Calculated properties

NbW2Mo [P2/m], (001) biaxial strain, ε = -1%; r2SCAN; lattice parameter a 2.736 Å; unit-cell parameter b 4.490 Å; lattice parameter c 5.332 Å; ρ 14.32 g cm⁻³; average distance from each atom to its closest neighbor 2.736 Å; minimum first-shell coordination distance d_min of Mo 2.736 Å
cubic antiperovskite La3AlN; PBE; atomic volume 26.9 Å³ per atom
PdPtGeSi [Pm], +1.5% biaxial strain in the (001) plane; PBE; atomic volume 16.3 Å³ per atom
ordered Mg0.5Cd0.5Te [P4/mmm], -1.5% strain along the [001] axis, no transverse cell relaxation; PBEsol; electronic density of states near the Fermi level (within about 0.2 eV) 0.241 states/eV per atom; average Fermi velocity 4.300 10⁵ m/s; strain energy per atom 1.836 meV/atom; uniaxial stress (+ tensile, − compressive) -1.640 GPa
ordered InP0.2As0.4Sb0.4 [R3m]; r2SCAN; ρ 5.427 g cm⁻³; average distance from each atom to its closest neighbor 2.671 Å; lattice parameter a 4.418 Å; lattice parameter c 54.21 Å; mean In-site bond distance (CN = 4) 2.710 Å
Al2CS [R3m], (0001) biaxial strain, ε = -3%; LDA; theoretical electronic band gap 0.64 eV
CoNi2GeSi2 [Pmm2], at 4 GPa; PBEsol; atomic volume 11.4 Å³ per atom
ordered Mg0.125Hg0.875S0.75Se0.25 [P3m1]; PET-MAD-S 1.6 (machine-learned potential); bulk modulus B 52 GPa
vanadium disulfide, free-standing 2D crystal; PBEsol+U (remark: without LO-TO splitting); highest optical phonon frequency at Γ 455 cm⁻¹
SnSi2Ge3 [P3m1], pressurized to 2 GPa; PBEsol; volumetric strain -2.734 %
PbHgS2 [P3m1]; PBE; theoretical Eg^dir 0.971 eV
Ga4Al2N3As3 [P3m1], (0001) biaxial strain, ε = -1%; PET-MAD-S 1.6 (machine-learned potential); strain energy per atom 1.795 meV/atom; mean in-plane stress (negative in compression) -1.784 GPa
B1 zirconium mononitride, pressurized to 10 GPa; PBE; electronic density of states near the Fermi level (within about 0.2 eV) 0.328 states/eV per atom; average Fermi velocity 10.28 10⁵ m/s; VRH shear modulus G 167.4 GPa; Young's modulus E in the Hill approximation 421.8 GPa; elastic modulus C11 631.2 GPa; elastic modulus C12 123.5 GPa; vs expt.: ZrN (Fm-3m) at ambient pressure: C12 = 88 GPa (295 K, neutron scattering); ZrN (NaCl type, Fm-3m) at ambient pressure: shear modulus = 159 GPa; ZrN (fcc, Fm-3m) at ambient pressure: Young's modulus = 510 GPa; ZrN (rock salt, Fm-3m) at ambient pressure: C11 = 471 GPa
Tl3TaSe4 [I-43m], on the lattice of Tl3VSe4; revTPSS; effective mass of electrons 0.56 m_e
2H-tungsten diselenide [P63/mmc]; GFN1-xTB (tight binding); atomic volume 18.9 Å³ per atom; vs expt.: volume = 20.26 Å³/atom (diffraction)
ordered Ga0.4Al0.6P0.6As0.4 [Cm], (100) biaxial strain, ε = -4.5%; SevenNet-0 (machine-learned potential); strain energy per atom 36.57 meV/atom; mean in-plane stress (negative in compression) -6.054 GPa